Computed values

copper niobium chloride (CuNbCl<sub>6</sub>) [R3] | r2SCAN+D4 | energy relative to competing phases: 6 meV per atom
Ca3Sc5Al4 [P4/mmm] | DFT (PBEsol) | min ω<sub>opt</sub>(Γ): 54 cm^-1 | ω<sub>max</sub>(Γ) without LO-TO splitting: 285 cm^-1 | ν(Ca) for oscillation in unison with its own images: 98 cm^-1
AsCdP [I2<sub>1</sub>2<sub>1</sub>2<sub>1</sub>] | DFT (r2SCAN) | electron DOS mass: 0.38 m0 | m*<sub>e</sub> along the lightest axis: 0.12 m0 | electron effective mass in the heaviest direction: 0.96 m0 | energy separation to the next conduction band at the CBM: 2.26 eV | DOS effective mass m<sub>d</sub>* for holes: 1.04 m0 | m<sub>h</sub>* along the lightest direction: 0.38 m0
Br<sub>3</sub>GeLi [P6<sub>3</sub>] | r2SCAN+rVV10 | atomic volume: 27 Å³/atom
BeFHO [P2<sub>1</sub>2<sub>1</sub>2<sub>1</sub>] | hybrid DFT (HSE06) | computed band gap: 8.3 eV
sodium gallium bromide (NaGaBr<sub>3</sub>) [R-3] | DFT (r2SCAN) | net magnetization: 0.0 μB per atom
GeN<sub>4</sub>Ti<sub>2</sub> [Fd-3m] | DFT (r2SCAN) | atomic volume: 10 Å³/atom
iridium platinum phosphide (IrPtP) [F-43m] | r2SCAN+rVV10 | atomic volume: 15 Å³/atom
F<sub>6</sub>ITl [R-3] | r2SCAN+rVV10 | E<sub>f</sub>: -1.7 eV atom⁻¹
LaNbO<sub>4</sub> (lanthanum orthoniobate) [I4<sub>1</sub>/amd] | DFT (PBEsol) | calculated density: 5.05 g/cm^3; vs experiment: LaNbO4 (monoclinic, C2/c): density = 5.906 g/cm³ (powder, X-ray density, XRD unit cell)
CdCl<sub>2</sub> (cadmium dichloride) [R-3m] | r2SCAN+D4 | min ω<sub>opt</sub>(Γ): 133 cm^-1 | max. Gamma-point phonon frequency (incl. LO/TO splitting): 237 cm^-1 | minimum eigenvalue of the static dielectric tensor: 3.76
MoH<sub>2</sub> (molybdenum dihydride) [P6<sub>3</sub>mc] | DFT (PBEsol) | electron-phonon-coupling-weighted log-average phonon energy: 24.7 meV | defect-free London length λ<sub>L</sub>: 38 nm | clean-limit coherence length: 656 nm | electron–phonon coupling constant times mean square phonon energy: 1055 meV²
Nb2O3BrCl3 [Pna21] | an optimally tuned hybrid with spin-orbit coupling | computed band gap: 4.6 eV
AsCa<sub>2</sub>Te<sub>4</sub>Tl [Cm] | hybrid DFT (HSE06) | computed smallest direct gap: 1.17 eV | computed electronic band gap E<sub>g</sub> with SOC included: 0.85 eV
Br<sub>3</sub>ClZn [C2/c] | r2SCAN+rVV10 | min ω<sub>opt</sub>(Γ): 4 cm^-1 | max. Gamma-point phonon frequency (incl. LO/TO splitting): 313 cm^-1
calcium mercury telluride (Ca<sub>2</sub>Hg<sub>2</sub>Te) [R-3m] | r2SCAN, from the Fermi surface | directionally averaged Drude plasma energy: 3.13 eV
SrPdRh2O6 [C2/m], temperature: 300 | Boltzmann equation in PET-MAD, on a structure that the potential relaxed and DFT didn't | relative weight of the Wigner coherence term in κ<sub>lat</sub> at 300 K (BTE with an ML interatomic potential): 1 % | relative weight of the four-phonon channel in the scattering of phonons that carry heat, from MLIP-based Boltzmann transport at 300 K: 5 % | thermal-conductivity-weighted median phonon mean free path at 300 K from the BTE with a machine-learning interatomic potential: 29.5 nm
lithium calcium bismuth iodide (LiCaBi<sub>2</sub>I) [P4/nmm] | r2SCAN+rVV10, for the best-conducting or the mean polarisation | lowest plasmon resonance energy (max-conductivity or avg. polarization): 14.44 eV
CrIS [P4<sub>2</sub>/mmc], transition: Curie | r2SCAN+rVV10 fit to orders, Monte Carlo | T<sub>C</sub> from J<sub>ij</sub> fitted to energies of spin configurations: 129 K
Cs2InCrBr6 [Fm-3m] | DFT (r2SCAN) | calculated density: 4.35 g/cm^3 | cohesion energy: 2.97 eV atom⁻¹
LaCo3O6 [Cmcm], temperature: 300 | Boltzmann equation in PET-MAD, on a structure that the potential relaxed and DFT didn't | relative weight of the Wigner coherence term in κ<sub>lat</sub> at 300 K (BTE with an ML interatomic potential): 1 % | relative weight of the four-phonon channel in the scattering of phonons that carry heat, from MLIP-based Boltzmann transport at 300 K: 3 % | thermal-conductivity-weighted median phonon mean free path at 300 K from the BTE with a machine-learning interatomic potential: 32.0 nm
cesium lead fluoride (Cs<sub>3</sub>Pb<sub>2</sub>F<sub>7</sub>) [Cmc2<sub>1</sub>] | DFT (r2SCAN) | atomic volume: 24 Å³/atom
γ-manganese monosulfide | hybrid DFT (HSE06) | computed band gap: 3.9 eV
niobium gold boride (Nb<sub>3</sub>AuB<sub>4</sub>) [P-6m2] | DFT (r2SCAN) | atomic volume: 12 Å³/atom
sodium cerium phosphide (Na<sub>2</sub>CeP<sub>2</sub>) [P-3m1] | DFT (r2SCAN) | atomic volume: 24 Å³/atom
TaRuPt4Si [P4/mmm] | DFT (r2SCAN) | calculated density: 16.96 g/cm^3 | energy relative to competing phases: -29 meV per atom | cohesion energy: 6.68 eV atom⁻¹ | N(E<sub>F</sub>): 0.50 per eV per atom
lithium lutetium telluride (LiLu<sub>2</sub>Te<sub>3</sub>) [Immm] | r2SCAN+rVV10 | E<sub>f</sub>: -1.4 eV atom⁻¹
LuYTe3 [R-3] | hybrid DFT (HSE06) | computed smallest direct gap: 1.99 eV
CaH<sub>2</sub> (calcium dihydride) [P4/nmm] | DFT (r2SCAN) | atomic volume: 12 Å³/atom; vs experiment: CaH2 (Pnma): volume = 12.25 Å³/atom (150 K, diffraction)
zirconium tantalum iridium nitride (Zr<sub>3</sub>Ta<sub>2</sub>Ir<sub>3</sub>N) [P6<sub>3</sub>/mcm] | DFT (r2SCAN) | computed band gap: 0.0 eV
calcium indium nitride (Ca<sub>3</sub>In<sub>2</sub>N<sub>4</sub>) [Pnnm] | G0W0@r2SCAN (with r2SCAN's spin-orbit coupling added) | computed direct bandgap E<sub>g</sub>,dir (G0W0 with SOC): 1.73 eV | computed difference between the direct and fundamental band gaps (G0W0+SOC): 0.00 eV
rubidium lead chloride (RbPb<sub>2</sub>Cl<sub>5</sub>) [I4/mcm] | DFT (PBEsol) | phonon frequency ω of the strongest Raman-active mode with ω > 50 cm⁻¹: 200 cm^-1 | differential Raman cross-section per unit volume of the most intense peak above 50 cm⁻¹: 456.8 10⁻⁹ per cm and steradian | total Raman dS/dΩ (non-LO modes with ω > 50 cm⁻¹): 1133.8 10⁻⁹ per cm and steradian | area fraction of the most intense Raman band among all bands above 50 cm⁻¹ (excluding longitudinal modes): 40 % | ω<sub>max</sub>(Γ) without LO-TO splitting: 216 cm^-1